Computed values

Compound & Symmetry & Case & Functional & Remark & Result & lab value \\
\hline
VIrGe & F-43m, No. 216 & temperature: 300 & Boltzmann equation in r²SCAN & - & Tr(κ_L)/3 at 300 K from DFT (r2SCAN) and the Boltzmann transport equation 34.20 W/(m·K); minimum principal component of κ_ph(300 K) from the BTE at the r²SCAN level 34.20 W/(m·K); anisotropy factor κ_lat(max)/κ_lat(min) at T = 300 K from the BTE with the r2SCAN meta-GGA 1.00; r2SCAN average phonon linewidth-to-frequency ratio at 300 K 0.3 %; wave-like tunneling fraction of the lattice thermal conductivity at 300 K from the Boltzmann transport equation with r2SCAN 0.73 % & - \\
BaZrTe3 & Pnma, No. 62 & temperature: 300 & Boltzmann equation in r²SCAN+rVV10 & - & Tr(κ_L)/3 at 300 K from DFT (r2SCAN) and the Boltzmann transport equation 1.21 W/(m·K); minimum principal component of κ_ph(300 K) from the BTE at the r²SCAN level 0.97 W/(m·K); anisotropy factor κ_lat(max)/κ_lat(min) at T = 300 K from the BTE with the r2SCAN meta-GGA 1.43; mean relative phonon linewidth at 300 K (BTE, r2SCAN) 3.64 %; wave-like tunneling fraction of the lattice thermal conductivity at 300 K from the Boltzmann transport equation with r2SCAN 24.46 % & - \\
Bi2MgO6 & P42/mnm, No. 136 & temperature: 300, grain: 50 & Boltzmann equation in r²SCAN & - & Tr(κ_L)/3 at 300 K from DFT (r2SCAN) and the Boltzmann transport equation 13.41 W/(m·K); minimum principal component of κ_ph(300 K) from the BTE at the r²SCAN level 13.38 W/(m·K); anisotropy factor κ_lat(max)/κ_lat(min) at T = 300 K from the BTE with the r2SCAN meta-GGA 1.01; mean relative phonon linewidth at 300 K (BTE, r2SCAN) 1.22 %; wave-like tunneling fraction of the lattice thermal conductivity at 300 K from the Boltzmann transport equation with r2SCAN 1.79 %; direction-averaged κ_L (r2SCAN, 300 K, 50 nm grains) 5.8 W/(m·K) & - \\
thortveitite (Sc2Si2O7) & - & temperature: 300 & Boltzmann equation in r²SCAN & - & Tr(κ_L)/3 at 300 K from DFT (r2SCAN) and the Boltzmann transport equation 10.55 W/(m·K); minimum principal component of κ_ph(300 K) from the BTE at the r²SCAN level 9.48 W/(m·K); anisotropy factor κ_lat(max)/κ_lat(min) at T = 300 K from the BTE with the r2SCAN meta-GGA 1.25; mean relative phonon linewidth at 300 K (BTE, r2SCAN) 1.85 %; wave-like tunneling fraction of the lattice thermal conductivity at 300 K from the Boltzmann transport equation with r2SCAN 3.91 % & thermal conductivity 9.3 W/(m K) (polycrystal, 295 K, steady-state thermoreflectance) \\
ZnSb2 & P21/c, No. 14 & temperature: 300 & Boltzmann equation in r²SCAN+rVV10 & - & Tr(κ_L)/3 at 300 K from DFT (r2SCAN) and the Boltzmann transport equation 6.83 W/(m·K); minimum principal component of κ_ph(300 K) from the BTE at the r²SCAN level 5.70 W/(m·K); anisotropy factor κ_lat(max)/κ_lat(min) at T = 300 K from the BTE with the r2SCAN meta-GGA 1.58; mean relative phonon linewidth at 300 K (BTE, r2SCAN) 0.98 %; wave-like tunneling fraction of the lattice thermal conductivity at 300 K from the Boltzmann transport equation with r2SCAN 1.64 % & - \\
GeSiAs2 & R3m & temperature: 300 & Boltzmann equation in r²SCAN+D4 & - & Tr(κ_L)/3 at 300 K from DFT (r2SCAN) and the Boltzmann transport equation 39.10 W/(m·K); κ_lat along the lowest-conductivity axis (T = 300 K, r2SCAN+rVV10) 2.87 W/(m·K); anisotropy factor κ_lat(max)/κ_lat(min) at T = 300 K from the BTE with the r2SCAN meta-GGA 19.95; mean relative phonon linewidth at 300 K (dispersion-corrected r2SCAN) 0.3 %; wave-like tunneling fraction of the lattice thermal conductivity at 300 K from the Boltzmann transport equation with r2SCAN 0.06 % & - \\
CoAl3O6 & R3, No. 146 & temperature: 300, grain: 20 & Boltzmann equation in r²SCAN & - & Tr(κ_L)/3 at 300 K from DFT (r2SCAN) and the Boltzmann transport equation 35.81 W/(m·K); minimum principal component of κ_ph(300 K) from the BTE at the r²SCAN level 34.79 W/(m·K); anisotropy factor κ_lat(max)/κ_lat(min) at T = 300 K from the BTE with the r2SCAN meta-GGA 1.09; mean relative phonon linewidth at 300 K (BTE, r2SCAN) 0.57 %; wave-like tunneling fraction of the lattice thermal conductivity at 300 K from the Boltzmann transport equation with r2SCAN 0.77 %; direction-averaged κ_L (r2SCAN, 300 K, 20 nm grains) 10.2 W/(m·K) & - \\
Tl3InSe4 & I-42m, No. 121 & temperature: 300 & Boltzmann equation in r²SCAN+rVV10 & - & Tr(κ_L)/3 at 300 K from DFT (r2SCAN) and the Boltzmann transport equation 0.54 W/(m·K); minimum principal component of κ_ph(300 K) from the BTE at the r²SCAN level 0.33 W/(m·K); anisotropy factor κ_lat(max)/κ_lat(min) at T = 300 K from the BTE with the r2SCAN meta-GGA 2.87; mean relative phonon linewidth at 300 K (BTE, r2SCAN) 5.90 %; wave-like tunneling fraction of the lattice thermal conductivity at 300 K from the Boltzmann transport equation with r2SCAN 17.55 % & - \\
MgCd2Sb6 & F222, No. 22 & temperature: 300 & Boltzmann equation in r²SCAN+rVV10 & - & Tr(κ_L)/3 at 300 K from DFT (r2SCAN) and the Boltzmann transport equation 1.55 W/(m·K); minimum principal component of κ_ph(300 K) from the BTE at the r²SCAN level 1.24 W/(m·K); anisotropy factor κ_lat(max)/κ_lat(min) at T = 300 K from the BTE with the r2SCAN meta-GGA 1.59; mean relative phonon linewidth at 300 K (BTE, r2SCAN) 2.11 % & - \\
AgCuSiTe3 & Cc, No. 9 & temperature: 300 & Boltzmann equation in r²SCAN & - & Tr(κ_L)/3 at 300 K from DFT (r2SCAN) and the Boltzmann transport equation 1.67 W/(m·K); minimum principal component of κ_ph(300 K) from the BTE at the r²SCAN level 1.57 W/(m·K); anisotropy factor κ_lat(max)/κ_lat(min) at T = 300 K from the BTE with the r2SCAN meta-GGA 1.09; mean relative phonon linewidth at 300 K (BTE, r2SCAN) 3.63 %; wave-like tunneling fraction of the lattice thermal conductivity at 300 K from the Boltzmann transport equation with r2SCAN 6.21 % & - \\
ZnBe3Se4 & P-4m2 & temperature: 300 & Boltzmann equation in r²SCAN+rVV10 & - & Tr(κ_L)/3 at 300 K from DFT (r2SCAN) and the Boltzmann transport equation 26.76 W/(m·K); κ_lat along the lowest-conductivity axis (T = 300 K, r2SCAN+rVV10) 17.1 W/(m·K); anisotropy factor κ_lat(max)/κ_lat(min) at T = 300 K from the BTE with the r2SCAN meta-GGA 1.85; mean relative phonon linewidth at 300 K (BTE, r2SCAN) 0.44 %; wave-like tunneling fraction of the lattice thermal conductivity at 300 K from the Boltzmann transport equation with r2SCAN 0.26 % & - \\
PdGe2O6 & P42/mnm, No. 136 & temperature: 300, grain: 20 & Boltzmann equation in r²SCAN & - & Tr(κ_L)/3 at 300 K from DFT (r2SCAN) and the Boltzmann transport equation 39.27 W/(m·K); minimum principal component of κ_ph(300 K) from the BTE at the r²SCAN level 33.03 W/(m·K); anisotropy factor κ_lat(max)/κ_lat(min) at T = 300 K from the BTE with the r2SCAN meta-GGA 1.57; mean relative phonon linewidth at 300 K (BTE, r2SCAN) 0.71 %; wave-like tunneling fraction of the lattice thermal conductivity at 300 K from the Boltzmann transport equation with r2SCAN 1.49 %; direction-averaged κ_L (r2SCAN, 300 K, 20 nm grains) 10.9 W/(m·K) & - \\
GdYCu2O4 & P-3m1, No. 164 & temperature: 300 & Boltzmann equation in r²SCAN & without scattering by spins & Tr(κ_L)/3 at 300 K from DFT (r2SCAN) and the Boltzmann transport equation 15.01 W/(m·K); smallest principal value of the lattice thermal conductivity tensor at 300 K calculated with the r²SCAN functional 14.5 W/(m·K); anisotropy factor κ_lat(max)/κ_lat(min) at T = 300 K from the BTE with the r2SCAN meta-GGA 1.11 & - \\
CsKPdC2 & C2/m & temperature: 300 & Boltzmann equation in r²SCAN & - & Tr(κ_L)/3 at 300 K from DFT (r2SCAN) and the Boltzmann transport equation 3.90 W/(m·K); minimum principal component of κ_ph(300 K) from the BTE at the r²SCAN level 0.92 W/(m·K); anisotropy factor κ_lat(max)/κ_lat(min) at T = 300 K from the BTE with the r2SCAN meta-GGA 10.66; r2SCAN average phonon linewidth-to-frequency ratio at 300 K 4.1 %; r2SCAN coherence fraction κ_C/(κ_P + κ_C) at 300 K 8.00 % & - \\
Cs3InAs2 & P21/c, No. 14 & temperature: 300 & Boltzmann equation in r²SCAN+rVV10 & - & Tr(κ_L)/3 at 300 K from DFT (r2SCAN) and the Boltzmann transport equation 0.24 W/(m·K); minimum principal component of κ_ph(300 K) from the BTE at the r²SCAN level 0.23 W/(m·K); anisotropy factor κ_lat(max)/κ_lat(min) at T = 300 K from the BTE with the r2SCAN meta-GGA 1.12; mean relative phonon linewidth at 300 K (dispersion-corrected r2SCAN) 7.2 % & - \\
GaAsO4 & Cmmm, No. 65 & temperature: 300, grain: 20 & Boltzmann equation in r²SCAN & - & Tr(κ_L)/3 at 300 K from DFT (r2SCAN) and the Boltzmann transport equation 30.20 W/(m·K); minimum principal component of κ_ph(300 K) from the BTE at the r²SCAN level 13.20 W/(m·K); anisotropy factor κ_lat(max)/κ_lat(min) at T = 300 K from the BTE with the r2SCAN meta-GGA 3.11; mean relative phonon linewidth at 300 K (BTE, r2SCAN) 1.16 %; wave-like tunneling fraction of the lattice thermal conductivity at 300 K from the Boltzmann transport equation with r2SCAN 0.92 %; direction-averaged κ_L (r2SCAN, 300 K, 20 nm grains) 10.4 W/(m·K) & - \\
stannite Cu2ZnSiTe4 & - & temperature: 300 & Boltzmann equation in r²SCAN & - & Tr(κ_L)/3 at 300 K from DFT (r2SCAN) and the Boltzmann transport equation 8.36 W/(m·K); minimum principal component of κ_ph(300 K) from the BTE at the r²SCAN level 7.15 W/(m·K); anisotropy factor κ_lat(max)/κ_lat(min) at T = 300 K from the BTE with the r2SCAN meta-GGA 1.25; mean relative phonon linewidth at 300 K (BTE, r2SCAN) 1.04 %; wave-like tunneling fraction of the lattice thermal conductivity at 300 K from the Boltzmann transport equation with r2SCAN 1.08 % & - \\
Ga4GeO4 & I-4, No. 82 & temperature: 300 & Boltzmann equation in r²SCAN & - & Tr(κ_L)/3 at 300 K from DFT (r2SCAN) and the Boltzmann transport equation 17.26 W/(m·K); smallest principal value of the lattice thermal conductivity tensor at 300 K calculated with the r²SCAN functional 17.2 W/(m·K); anisotropy factor κ_lat(max)/κ_lat(min) at T = 300 K from the BTE with the r2SCAN meta-GGA 1.02; mean relative phonon linewidth at 300 K (BTE, r2SCAN) 0.92 %; wave-like tunneling fraction of the lattice thermal conductivity at 300 K from the Boltzmann transport equation with r2SCAN 0.68 % & - \\
SiC & R-3m, No. 166 & temperature: 300, grain: 20 & Boltzmann equation in r²SCAN & - & Tr(κ_L)/3 at 300 K from DFT (r2SCAN) and the Boltzmann transport equation 321.42 W/(m·K); minimum principal component of κ_ph(300 K) from the BTE at the r²SCAN level 232.62 W/(m·K); anisotropy factor κ_lat(max)/κ_lat(min) at T = 300 K from the BTE with the r2SCAN meta-GGA 1.57; mean relative phonon linewidth at 300 K (BTE, r2SCAN) 0.14 %; wave-like tunneling fraction of the lattice thermal conductivity at 300 K from the Boltzmann transport equation with r2SCAN 0.75 %; direction-averaged κ_L (r2SCAN, 300 K, 20 nm grains) 30.0 W/(m·K) & SiC (α, P63mc): thermal conductivity 500 W/(m K) (298 K) \\
PbAl2O4 & P21 & temperature: 300 & Boltzmann equation in r²SCAN & - & Tr(κ_L)/3 at 300 K from DFT (r2SCAN) and the Boltzmann transport equation 2.19 W/(m·K); minimum principal component of κ_ph(300 K) from the BTE at the r²SCAN level 2.07 W/(m·K); anisotropy factor κ_lat(max)/κ_lat(min) at T = 300 K from the BTE with the r2SCAN meta-GGA 1.15; r2SCAN average phonon linewidth-to-frequency ratio at 300 K 2.6 %; wave-like tunneling fraction of the lattice thermal conductivity at 300 K from the Boltzmann transport equation with r2SCAN 26.00 % & - \\
Ca2Pt3O8 & R-3m, No. 166 & temperature: 300 & Boltzmann equation in r²SCAN & - & Tr(κ_L)/3 at 300 K from DFT (r2SCAN) and the Boltzmann transport equation 26.96 W/(m·K); minimum principal component of κ_ph(300 K) from the BTE at the r²SCAN level 16.06 W/(m·K); anisotropy factor κ_lat(max)/κ_lat(min) at T = 300 K from the BTE with the r2SCAN meta-GGA 2.02; mean relative phonon linewidth at 300 K (BTE, r2SCAN) 0.65 %; wave-like tunneling fraction of the lattice thermal conductivity at 300 K from the Boltzmann transport equation with r2SCAN 0.82 % & - \\
InGe2SbTe6 & R3, No. 146 & temperature: 300 & Boltzmann equation in r²SCAN+rVV10 & - & Tr(κ_L)/3 at 300 K from DFT (r2SCAN) and the Boltzmann transport equation 1.59 W/(m·K); minimum principal component of κ_ph(300 K) from the BTE at the r²SCAN level 0.74 W/(m·K); anisotropy factor κ_lat(max)/κ_lat(min) at T = 300 K from the BTE with the r2SCAN meta-GGA 2.71; mean relative phonon linewidth at 300 K (BTE, r2SCAN) 2.30 %; wave-like tunneling fraction of the lattice thermal conductivity at 300 K from the Boltzmann transport equation with r2SCAN 6.00 % & - \\
Mg3BiN & Pm-3m, No. 221 & temperature: 300 & Boltzmann equation in r²SCAN+rVV10 & - & Tr(κ_L)/3 at 300 K from DFT (r2SCAN) and the Boltzmann transport equation 6.98 W/(m·K); minimum principal component of κ_ph(300 K) from the BTE at the r²SCAN level 6.98 W/(m·K); anisotropy factor κ_lat(max)/κ_lat(min) at T = 300 K from the BTE with the r2SCAN meta-GGA 1.00; mean relative phonon linewidth at 300 K (BTE, r2SCAN) 1.82 %; wave-like tunneling fraction of the lattice thermal conductivity at 300 K from the Boltzmann transport equation with r2SCAN 4.37 % & - \\
MgCo2O4 & Fd-3m & temperature: 300, grain: 1000 & Boltzmann equation in r²SCAN & - & Tr(κ_L)/3 at 300 K from DFT (r2SCAN) and the Boltzmann transport equation 64.30 W/(m·K); minimum principal component of κ_ph(300 K) from the BTE at the r²SCAN level 64.30 W/(m·K); anisotropy factor κ_lat(max)/κ_lat(min) at T = 300 K from the BTE with the r2SCAN meta-GGA 1.00; mean relative phonon linewidth at 300 K (BTE, r2SCAN) 0.39 %; wave-like tunneling fraction of the lattice thermal conductivity at 300 K from the Boltzmann transport equation with r2SCAN 1.68 %; orientationally averaged lattice thermal conductivity κ_lat for 1000 nm grains at 300 K from the Boltzmann transport equation with r2SCAN 47.75 W/(m·K) & - \\